Sc4P3S in Cmmm, -1.6% biaxial strain in the (100) plane by HSE → density of electronic states g(E) within roughly 0.2 eV on either side of the Fermi level 0.174 states/eV per atom
HfTa3W4 in P4/mmm by GGA-PBEsol → density of electronic states g(E) within roughly 0.2 eV on either side of the Fermi level 0.914 states/eV per atom
Mg3Zr4Al in P4/mmm by GGA-PBEsol → density of electronic states g(E) within roughly 0.2 eV on either side of the Fermi level 0.785 states/eV per atom, elastic stiffness c11 80.60 GPa, elastic stiffness c12 83.94 GPa, elastic stiffness c13 79.91 GPa, elastic stiffness c33 89.93 GPa, elastic stiffness c44 64.66 GPa
Mn4GaAlN2 in P-6m2 by r²SCAN → density of electronic states g(E) within roughly 0.2 eV on either side of the Fermi level 0.537 states/eV per atom, near-EF spin polarization 9.49 %, highest spin moment of any atom 3.202 Bohr magnetons
Ti2HfMoC4 in C2/m, keeping the Ti2VMoC4 lattice by optB88-vdW → density of electronic states g(E) within roughly 0.2 eV on either side of the Fermi level 0.312 states/eV per atom
Fe3Ge in Pm-3m, +3% biaxial strain in the (001) plane, other dimensions held by LDA → density of electronic states g(E) within roughly 0.2 eV on either side of the Fermi level 1.017 states/eV per atom, ⟨vF⟩ 2.201 10⁵ m/s, near-EF spin polarization -53.81 %, highest spin moment of any atom 2.266 Bohr magnetons; vs measured: unstrained Fe3Ge (Pm-3m): ordered moment 2.2 μB (for Fe, by magnetisation measurements)
ZrNb2Pt in Ama2 by r2SCAN-L → density of electronic states g(E) within roughly 0.2 eV on either side of the Fermi level 0.674 states/eV per atom
V2Fe in I4/mmm by LDA → density of electronic states g(E) within roughly 0.2 eV on either side of the Fermi level 1.096 states/eV per atom, ⟨vF⟩ 2.717 10⁵ m/s, near-EF spin polarization 12.48 %, highest spin moment of any atom 0.169 Bohr magnetons
Ni3CuAl2 in P3m1, -2.4% biaxial strain in the (11-20) plane by HISS → density of electronic states g(E) within roughly 0.2 eV on either side of the Fermi level 0.333 states/eV per atom, E(ε) − E(0) 11.59 meV atom⁻¹, average of the two in-plane principal stresses (tension taken as positive) -6.565 GPa
ordered PuAs0.75P0.25 in Pm-3m, +1.5% equibiaxial strain in (001) by GGA-PBEsol → density of electronic states g(E) within roughly 0.2 eV on either side of the Fermi level 3.656 states/eV per atom, near-EF spin polarization 98.12 %, highest spin moment of any atom 4.649 Bohr magnetons, E(ε) − E(0) 8.022 meV atom⁻¹, average of the two in-plane principal stresses (tension taken as positive) 3.344 GPa
Co3Pd4Ni in Pmm2, uniaxial strain ∥ [010]: -1% by GGA-PBEsol → density of electronic states g(E) within roughly 0.2 eV on either side of the Fermi level 1.166 states/eV per atom, near-EF spin polarization -76.82 %, highest spin moment of any atom 1.988 Bohr magnetons, E(ε) − E(0) 1.094 meV atom⁻¹, σ (uniaxial, tension positive) -2.843 GPa
Ni4ZnGaN2 in P-6m2 by OFR2 → density of electronic states g(E) within roughly 0.2 eV on either side of the Fermi level 0.726 states/eV per atom
MgLaCu in C2/m, external pressure of 2 GPa by r²SCAN → density of electronic states g(E) within roughly 0.2 eV on either side of the Fermi level 0.815 states/eV per atom
Pd7PbP2 in I4/mmm, (001) plane strained biaxially by +2.4%, remaining dimensions unchanged by r²SCAN (remark: doubtful) → density of electronic states g(E) within roughly 0.2 eV on either side of the Fermi level 0.469 states/eV per atom
ordered Zr0.5Ti0.5Co in Fm-3m by N12 → density of electronic states g(E) within roughly 0.2 eV on either side of the Fermi level 1.262 states/eV per atom, ⟨vF⟩ 2.883 10⁵ m/s, near-EF spin polarization -3.07 %, shear modulus (VRH average) 31.97 GPa, VRH-averaged elastic modulus E 89.51 GPa, elastic stiffness c11 194.7 GPa
chromium(III) chloride in Pm-3m, keeping the MoCl3 lattice by BEEF-vdW → density of electronic states g(E) within roughly 0.2 eV on either side of the Fermi level 1.361 states/eV per atom, ⟨vF⟩ 1.291 10⁵ m/s, near-EF spin polarization 77.71 %, highest spin moment of any atom 2.945 Bohr magnetons; vs measured: unstrained CrCl3 (vacancy-ordered CdCl2 type): ordered moment 3 μB (for Cr)
AgAl in P6/mmm, keeping the AgIn lattice by LDA (remark: doubtful) → density of electronic states g(E) within roughly 0.2 eV on either side of the Fermi level 0.391 states/eV per atom
AlMoN2 in Pmma, on the lattice of VMoN2 by LDA → density of electronic states g(E) within roughly 0.2 eV on either side of the Fermi level 0.394 states/eV per atom
LuGaSn2 in P4/nmm by HSE → density of electronic states g(E) within roughly 0.2 eV on either side of the Fermi level 0.320 states/eV per atom
LuCu2As2 in P-3m1 by HSE → density of electronic states g(E) within roughly 0.2 eV on either side of the Fermi level 0.324 states/eV per atom
NaMg2Zn2Bi3 in R-3m by GGA-PBEsol → density of electronic states g(E) within roughly 0.2 eV on either side of the Fermi level 0.056 states/eV per atom
Dy2CuGa in P4/mmm, -2.25% uniaxial strain along [001], other dimensions held by LDA+U (remark: not the ground state) → density of electronic states g(E) within roughly 0.2 eV on either side of the Fermi level 2.810 states/eV per atom, ⟨vF⟩ 0.988 10⁵ m/s, near-EF spin polarization -80.71 %, highest spin moment of any atom 4.468 Bohr magnetons
Mg2Fe2Ge2N in C2/m, +1% equibiaxial strain in (010) by r²SCAN → density of electronic states g(E) within roughly 0.2 eV on either side of the Fermi level 0.515 states/eV per atom, E(ε) − E(0) 1.049 meV atom⁻¹, average of the two in-plane principal stresses (tension taken as positive) 1.115 GPa
LaPtAu2 in C2/c by N12-SX → density of electronic states g(E) within roughly 0.2 eV on either side of the Fermi level 0.345 states/eV per atom